Computed values

half-Heusler ScAuSn
functional: DFT (r2SCAN)
average volume per atom: 23 Å³/atom
measured: volume = 22.04 Å³/atom (diffraction)

Ca$_3$In$_2$Bi$_4$ (space group Pnnm, no. 58)
functional: r2SCAN+rVV10
remark: doubtful: it includes the strain energy of another functional's geometry
formation energy from the elements: -0.6 eV per atom

MoSSe, sheet, +0.5% biaxial strain in its plane
functional: CHGNet 0.3.0 (machine-learned potential)
remark: without LO-TO splitting
highest Γ-point phonon frequency: 372 cm-1

Ni$_6$Li$_6$Zn$_2$SnGe (space group Fmm2, no. 42)
functional: PET-OMat-S (machine-learned potential)
remark: without LO-TO splitting
highest Γ-point phonon frequency: 523 cm-1

Mg$_6$S$_2$SeTe$_3$ (space group Cm, no. 8)
functional: DFT (PBEsol)
formation energy from the elements: -1.1 eV per atom

HfTaNbC$_3$ (space group P-3m1, no. 164), ordered, space group P-3m1, 33% unlike pairs
functional: DFT (PBE)
mass per unit volume: 11.62 g/cm3
nearest-neighbor distance averaged over all atoms: 2.253 Å
cell parameter a: 3.202 Å
unit-cell parameter c: 15.72 Å

Pb$_2$HfVO$_6$ (space group P4mm, no. 99)
functional: PBE+U
average volume per atom: 14 Å³/atom

W$_3$MoS$_2$Se$_6$ (space group P3m1, no. 156), +1.2% strain applied along the [11-20] axis
functional: GFN1-xTB (tight binding)
reciprocal of the direction-averaged inverse hole effective mass: 0.756 m_e
E$_{strain}$: 1.356 meV atom⁻¹
uniaxial stress (tension positive): 1.931 GPa